At the r2SCAN level, CuAl3As2Se2 in P-4m2 shows a calculated bandgap of 1.40 eV.
According to PET-MAD-S 1.6 (machine-learned potential), Mg5ZnSe3Te3 in P3m1, No. 156 has a second-order elastic constant C44 of 10.75 GPa, a Hill-averaged Poisson ratio of 0.347, a longitudinal wave speed cL in a polycrystal of 4.027 km/s, a S-wave velocity of the polycrystalline material of 1.951 km/s and an elastic-constant Debye temperature TD of 212.2 K.
At the GAM level, Pb3NiO4 in R-3c, No. 167 (remark: doubtful: it includes the strain energy of another functional's geometry) shows a formation enthalpy of -0.62 eV per atom.
According to PET-MAD-S 1.6 (machine-learned potential), InGa6As5Bi2 in Imm2, No. 44 (remark: without LO-TO splitting) has a highest optical phonon frequency at Γ of 262 cm^-1.
At the r2SCAN level, LaOs4As12 in Im-3 shows a unit cell dimension a of 8.578 Å, a ρ of 9.464 g/cc, a mean distance to the closest neighbouring atom of 2.508 Å, a shortest La nearest-neighbour distance of 3.255 Å and a longest La bond length in the first coordination shell of 3.255 Å. Experiment gives it a = 8.544 Å.
According to r2SCAN+D3(BJ), Lu5Se4P in I4/mmm, No. 139 has a calculated bandgap of 0.00 eV.
According to r2SCAN+rVV10, TaW6Co in P4/mmm, No. 123 (at the lattice parameters of TaW6Mo) has a net magnetic moment μ of 0.27 μB/atom.
According to optB88-vdW, tetragonal SrCuO2 (+0.75% [001] uniaxial strain) has a DOS near EF (about ±0.2 eV) of 0.173 states/eV per atom and a mean carrier speed at the Fermi energy of 6.938 10⁵ m/s.
According to PET-OMat-S (machine-learned potential), MgBePb2P4 in I-4, No. 82 has a second-order elastic constant C44 of 39.00 GPa, a Hill-averaged Poisson ratio of 0.279, a longitudinal wave speed cL in a polycrystal of 4.387 km/s, a S-wave velocity of the polycrystalline material of 2.430 km/s and an elastic-constant Debye temperature TD of 279.6 K.
According to HSE06, NbO2 in I41/amd, No. 141 has a bulk modulus B of 214 GPa. In the lab, NbO2 (tetragonal, I41/a) shows a bulk modulus of 234.19 GPa (296 K, isothermal, Hill average from single-crystal constants, ultrasonic pulse).
According to PBEsol, MgCN2 in I-42d, No. 122 has a lowest ω_opt(Γ) (< 0 if imaginary) of 78.32 cm^-1, a relative permittivity εr (electronic contribution, averaged over directions) of 2.864, a polarization-averaged long-wavelength refractive index of 1.692 and a ne − no of 0.339.
At the PET-OMat-S (machine-learned potential) level, Fe4Co8Al3Si in Pm-3m, No. 221 shows a formation enthalpy of -0.37 eV per atom.
At the r2SCAN level, BaLa2Nb2O9 in I4/mmm, No. 139 (-1% [100] uniaxial strain) shows a calculated smallest direct gap of 2.074 eV.
At the r2SCAN level, Sc2AgZn in Pmma (+1% biaxial strain in the (001) plane) shows an average volume per atom of 19.5 Å3/atom.
At the PBEsol level, BaPtZnGa2 in I-4m2, No. 119 shows a DOS near EF (about ±0.2 eV) of 0.641 states/eV per atom.
According to PBEsol, Sr2CaGa2As4 in C2/m, No. 12 ((001) in-plane biaxial strain of -2.4%) has a calculated bandgap of 0.00 eV.
At the rev-vdW-DF2 level, O2IF in Cc, No. 9 (remark: doubtful: two programs disagree under rev-vdW-DF2) shows an average volume per atom of 15.6 Å3/atom.
At the HISS level, Na2Hg2CaBi2 in R-3m shows a DOS near EF (about ±0.2 eV) of 0.283 states/eV per atom.
According to EAM (force field), W2Mo5 in I4/mmm, No. 139 has a second-order elastic constant C44 of 123.8 GPa, a Hill-averaged Poisson ratio of 0.305, a longitudinal wave speed cL in a polycrystal of 6.064 km/s, a S-wave velocity of the polycrystalline material of 3.212 km/s and an elastic-constant Debye temperature TD of 426.2 K.
According to r2SCAN, WMoCo in Imm2 has a formation enthalpy of 0.41 eV per atom.
According to HSE06, KScSSe in R3m, No. 160 has a bulk modulus B of 48 GPa.
At the PBEsol level, Fe6Mn5Ni in Immm, No. 71 (remark: doubtful) shows a longitudinal wave speed cL in a polycrystal of 6.823 km/s, a S-wave velocity of the polycrystalline material of 4.045 km/s and an elastic-constant Debye temperature TD of 611.2 K.
At the r2SCAN level, SnTe3 in P4/mmm shows an average volume per atom of 32.3 Å3/atom.
At the LDA+SOC level, RbMgIrCl6 in P312 shows an effective mass of electrons of 3.44 m0.
At the r2SCAN level, V4CuNi3 in Fmm2, No. 42 ((001) plane strained biaxially by +1.5%, remaining dimensions unchanged) shows a mean distance to the closest neighbouring atom of 2.506 Å, a shortest Cu nearest-neighbour distance of 2.512 Å and a longest Cu bond length in the first coordination shell of 2.664 Å.
According to HSE06, BaSrPbF6 in Imm2, No. 44 (-2% [100] uniaxial strain) has a unit cell dimension a of 4.158 Å, a unit-cell edge length b of 6.027 Å, a c of 12.77 Å, a ρ of 5.669 g/cc, a mean distance to the closest neighbouring atom of 2.549 Å and a shortest Sr nearest-neighbour distance of 2.535 Å.
According to OFR2, RbTiBr3 in P63/mmc, No. 194 ((11-20) plane strained biaxially by -2.4%, remaining dimensions unchanged) (remark: doubtful: the k-mesh, or the interpolation on it, may be too coarse) has a net magnetic moment μ of 0.28 μB/atom.
At the PBEsol+DMFT level, Pt3FeNi4 in Pmm2 shows a largest long-lived d-shell local moment in the paramagnetic state of 2.583 Bohr magnetons and a largest instantaneous d-shell magnetic moment of 2.827 Bohr magnetons.
According to HSE06, Sr2BiSbO2S3 in P-1, No. 2 (P-1 chemical order, 80% hetero-pairs) has a formation enthalpy of -1.58 eV per atom.
According to revTPSS, ordered Hf0.5Ti2.5Sn2 in P4/m, No. 83 ((001) in-plane biaxial strain of +1.5%) has a DOS near EF (about ±0.2 eV) of 0.914 states/eV per atom.
According to rSCAN, Nb2CrRu in Fm-3m has a formation enthalpy of -0.10 eV per atom.
At the r2SCAN level, In3AlSbP2As in Ima2 (-2% biaxial strain in the (001) plane) shows an E(ε) − E(0) of 6.278 meV atom⁻¹ and an avg. in-plane stress (+ = tension) of -1.882 GPa.